Simulation summary

When ordered Mg0.75Zn0.25O (Pm-3m) is calculated with PBE (remark: doubtful), the hole mass (harmonic mean over directions) is 0.973 m_e. We ran PBEsol on Na3Sc2InS6 (C2/m) and found that its hole mass (harmonic mean over directions) is 0.504 m_e, its shear modulus (Hill average) is 32.81 GPa, its Young's modulus (Hill average) is 81.85 GPa, its highest zone-centre vibration of the computed cell is 321.6 cm⁻¹, its energy of mixing from NaInS2 and NaScS2 in the R-3m structure is 20.11 meV/atom and its Poisson's ratio (Hill average) is 0.247. When MgZnTe2 (P-4m2) (-0.5% biaxial strain in the (001) plane) is calculated with WC, the hole mass (harmonic mean over directions) is 0.278 m_e. We ran PBEsol on cubic boron arsenide (+1.5% (001) biaxial strain) and found that its hole mass (harmonic mean over directions) is 0.220 m_e, its energy relative to the unstrained cell is 5.414 meV/atom and its mean in-plane stress, positive in tension is 4.441 GPa. When cubic potassium bismuthide (at 1 GPa) is calculated with r2SCAN (remark: doubtful), the hole mass (harmonic mean over directions) is 0.434 m_e. When CaAlSiH (P3m1) is calculated with revPBE+D3(BJ) (remark: doubtful: the gap is so narrow that the bands may be inverted), the hole mass (harmonic mean over directions) is 0.255 m_e. When rock-salt barium sulfide (Fm-3m) (+1% (001) biaxial strain) is calculated with r2SCAN, the hole mass (harmonic mean over directions) is 0.634 m_e, the energy relative to the unstrained cell is 1.996 meV/atom and the mean in-plane stress, positive in tension is 1.041 GPa. When CaAl2C2 (P-3m1) is calculated with LAK, the hole mass (harmonic mean over directions) is 0.484 m_e. We ran MS2 on ordered Mg0.5Hg0.5S (P-4m2) (-2% uniaxial strain parallel to [001]) and found that its hole mass (harmonic mean over directions) is 0.424 m_e, its energy relative to the unstrained cell is 0.768 meV/atom and its uniaxial stress, positive in tension is -0.455 GPa. When rosiaite-type lead metaantimonate (ε_biax = +2% in the (0001) plane, all other strains zero) is calculated with PBEsol, the hole mass (harmonic mean over directions) is 0.700 m_e, the energy relative to the unstrained cell is 11.25 meV/atom and the mean in-plane stress, positive in tension is 6.263 GPa. We ran PBE on ordered Sc0.5In0.5N (P-4m2) and found that its hole mass (harmonic mean over directions) is 1.119 m_e. When HfSiSe4 (I41/amd) is calculated with r2SCAN, the hole mass (harmonic mean over directions) is 0.854 m_e. We ran GLLB-SC on Mg3STe2 (I-4m2) and found that its hole mass (harmonic mean over directions) is 0.576 m_e. We ran RPBE on beta-lead fluoride (remark: doubtful) and found that its hole mass (harmonic mean over directions) is 2.646 m_e. When YAlN2 (P3m1) (ε_biax = +3% in the (0001) plane, all other strains zero) is calculated with LDA (remark: doubtful), the hole mass (harmonic mean over directions) is 2.325 m_e. When PbTiO3 (lead titanate) (P4mm) (at 4 GPa) is calculated with PBE, the hole mass (harmonic mean over directions) is 0.486 m_e. We ran PBEsol on cubic lithium antimonide (+1.6% (001) biaxial strain) and found that its hole mass (harmonic mean over directions) is 0.273 m_e, its energy relative to the unstrained cell is 1.289 meV/atom and its mean in-plane stress, positive in tension is 0.755 GPa. When Au2S (Pn-3m) (at 4 GPa) is calculated with PBE+D4, the hole mass (harmonic mean over directions) is 0.368 m_e. When BaCu2Se2 (I4/mmm) (-1.5% (001) biaxial strain) is calculated with PBE (remark: doubtful), the hole mass (harmonic mean over directions) is 0.251 m_e. We ran PBEsol on ordered Ba0.75Sr0.25Cl2 (Pm-3m) and found that its hole mass (harmonic mean over directions) is 1.111 m_e, its shear modulus (Hill average) is 13.42 GPa, its Young's modulus (Hill average) is 35.65 GPa, its highest zone-centre vibration of the computed cell is 196.7 cm⁻¹, its energy of mixing from SrCl2 and BaCl2 in the Fm-3m structure is 4.812 meV/atom and its Poisson's ratio (Hill average) is 0.329. In experiments on unstrained BP (F-43m), the shear modulus is 136 GPa and the Young's modulus is 324 GPa. We ran PBEsol on zinc-blende BP (F-43m) (+1.12% shear strain between [110] and [001]) and found that its hole mass (harmonic mean over directions) is 0.279 m_e, its shear modulus (Hill average) is 163.3 GPa, its Young's modulus (Hill average) is 370.7 GPa, its energy relative to the unstrained cell is 0.846 meV/atom and its shear stress is 2.100 GPa. In experiments on unstrained SiC (3C, F-43m), the hole mass is 0.45 m_e. We ran SCAN on 3C-silicon carbide (F-43m) (+1% (110) biaxial strain) and found that its hole mass (harmonic mean over directions) is 0.476 m_e, its energy relative to the unstrained cell is 2.988 meV/atom and its mean in-plane stress, positive in tension is 5.814 GPa. When ordered Mg0.5Zn0.5O (P-4m2) (+1% (100) biaxial strain) is calculated with PBE+rVV10L, the hole mass (harmonic mean over directions) is 0.784 m_e, the energy relative to the unstrained cell is 1.485 meV/atom and the mean in-plane stress, positive in tension is 2.114 GPa. When ordered Cs0.25Rb0.75H (Pm-3m) is calculated with r2SCAN, the hole mass (harmonic mean over directions) is 0.860 m_e, the highest zone-centre vibration of the computed cell is 609.0 cm⁻¹ and the energy of mixing from CsH and RbH in the Fm-3m structure is 10.71 meV/atom. We ran RPBE on Sr2ZnN2 (I4/mmm) (+1.5% (001) biaxial strain) (remark: doubtful) and found that its hole mass (harmonic mean over directions) is 0.837 m_e. When ScYAl2N4 (P4mm) is calculated with MS2, the hole mass (harmonic mean over directions) is 0.385 m_e. When rhombohedral barium titanate (-1.5% uniaxial strain parallel to [0001]) is calculated with PBE, the hole mass (harmonic mean over directions) is 1.292 m_e, the energy relative to the unstrained cell is 1.963 meV/atom and the uniaxial stress, positive in tension is -3.184 GPa. When GaBNP (P3m1) is calculated with PBE, the hole mass (harmonic mean over directions) is 0.385 m_e. When 3R-InCuO2 is calculated with r2SCAN+D3(BJ) (remark: doubtful), the hole mass (harmonic mean over directions) is 3.180 m_e. We ran LDA on ordered In0.25Ga0.75P (P-4m2) and found that its hole mass (harmonic mean over directions) is 0.181 m_e. We ran PBEsol on rock-salt magnesium sulfide (Fm-3m) and found that its hole mass (harmonic mean over directions) is 0.484 m_e. Measurements on unstrained ZnS (P63mc) find a hole mass of 1.4 m_e (along c, top). When hexagonal zinc sulfide (+1% (0001) biaxial strain) is calculated with revPBE+D3(BJ), the hole mass (harmonic mean over directions) is 0.440 m_e, the energy relative to the unstrained cell is 1.773 meV/atom and the mean in-plane stress, positive in tension is 1.514 GPa.